DFT (PBE) run on TiPtGe2 (010) (space group Pmc21, #26), 19.4 Å thick layer finished: γ_surf = 1.2 J m-2
r2SCAN meta-GGA run on CuPt-type In0.5Al0.5P finished: calculated energy band gap = 1.7 eV [measured: In0.5Al0.5P (alloy, F-43m): smallest direct gap = 2.69 eV (film, 5 K)]
DFT (PBEsol) run on ordered Ta0.5Nb0.5B (space group Amm2, #38) finished: K_0 = 291 GPa
DFT (PBEsol) run on ZrMoN2 (11-20) (space group P-6m2, #187), 7.3 Å thick layer finished: mean NN distance = 2.100 Å, z_max − z_min of the slab's atomic positions = 6.103 Å, smallest interatomic separation = 1.984 Å
RPBE run on TiAl2 (010) (space group Cmmm, #65), 6.0 Å thick layer finished: work function φ = 3.9 eV
r2SCAN meta-GGA run on ZrTi3Si3Ge (space group Pm), Sb substituting for Si (site 2 of 3), under +2.4% of biaxial strain in the (001) plane (on the ordered crystal's own axes), 16.7% Sb finished: N(E) within ~0.4 eV of E_F = 0.506 states/eV per atom
PET-OMAD-S (machine-learned potential) run on wurtzite BP (10-10), 13.8 Å thick layer finished: γ_surf = 1.7 J m-2
MACE-MPA-0 (machine-learned potential) run on Al6PN2As3 (space group P31m) finished: K_0 = 95 GPa
rSCAN run on CsCl-type LiAg (space group Pm-3m), (110) surface, 11.2 Å film (remark: doubtful: it includes the strain energy of another functional's geometry) finished: γ_surf = 0.6 J m-2
DFT (PBE) run on B2AsBi (space group P-4m2, #115) finished: lattice parameter along the a axis = 3.632 Å, c-axis lattice parameter = 5.202 Å, crystal density = 7.393 g/cc, mean NN distance = 2.192 Å, average bond length from Bi to its 4 closest atoms = 2.329 Å
PET-OMAD-S (machine-learned potential) run on In4AlAsSb4 (space group Cm, #8), Hg replacing In (site 1 of 4), on 1 of 12 sublattice sites finished: ΔE_sub = 0.7 eV
r2SCAN meta-GGA run on K (001) (space group Im-3m, #229), 15.6 Å thick layer (remark: doubtful) finished: mean NN distance = 4.615 Å, z_max − z_min of the slab's atomic positions = 13.28 Å, smallest interatomic separation = 4.590 Å
PET-OMat-S (machine-learned potential) run on Ge3STe2 (space group Cm, #8), neutral S antisite on the Ge site (site 3 of 3), 24-atom simulation cell, with respect to the elemental phases finished: formation energy = 1.1 eV
DFT (PBEsol) run on BaSrTiNbO6 (space group Pmmm, #47) finished: K_0 = 183 GPa
AM05 run on alpha-PbF2 (001) (space group Pnma, #62), 15.7 Å thick layer finished: CBM depth below vacuum = 1.9 eV
DFT (PBE) run on BaSnO3 (space group Cmmm, #65), neutral vacant Ba site, 30-atom simulation cell, -1.2% equibiaxial strain parallel to (110) finished: mean outward displacement of first-shell atoms from the defect site = 0.108 Å, maximum host-atom displacement = 0.132 Å
DFT (PBE) run on BiYO3 (11-20) (space group P3m1, #156), 3.8 Å thick layer finished: IP = 5.4 eV
DFT-LDA run on Ca2ZnN2 (110) (space group I4/mmm, #139), 10.0 Å thick layer finished: IP = 3.9 eV
DFT (PBEsol) run on KLaFeTaO6 (space group P4mm, #99) (remark: not the ground state) finished: N(E) within ~0.4 eV of E_F = 0.301 states/eV per atom, near-E_F spin polarization = -46.21 %, maximum spin magnetic moment on a single atom = 2.680 μ_B
r2SCAN meta-GGA run on Zr2Ti2NbN5 (010) (space group Immm, #71), 4.4 Å thick layer (remark: doubtful: it includes the strain energy of another functional's geometry) finished: γ_surf = 1.4 J m-2
DFT (PBEsol) run on Fe2PtNi (space group Pmmm), (110) surface, 6.4 Å film finished: N(E) within ~0.2 eV of E_F = 0.862 states/eV per atom, near-E_F spin polarization = -66.86 %, maximum spin magnetic moment on a single atom = 2.854 μ_B
MACE-MPA-0 (machine-learned potential) run on awaruite (FeNi3) finished: atomic volume = 11 Å³/atom [measured: volume = 11.14 Å³/atom (diffraction)]
MACE-MPA-0 (machine-learned potential) run on In2AlPAs2 (space group Cm, #8) finished: arithmetic mean of the Voigt and Reuss shear moduli = 27.48 GPa, VRH-averaged elastic modulus E = 72.45 GPa, Voigt-Reuss-Hill Poisson ratio ν_VRH = 0.318, theoretical Vickers hardness (H_v, empirical model) = 4.149 GPa, longitudinal acoustic velocity (polycrystalline average) = 4.734 km s⁻¹, isotropic aggregate V_S = 2.444 km s⁻¹
r2SCAN meta-GGA run on Ca4P2O (100) (space group I4/mmm, #139), 11.3 Å thick layer finished: mean NN distance = 2.509 Å, z_max − z_min of the slab's atomic positions = 9.457 Å, smallest interatomic separation = 2.243 Å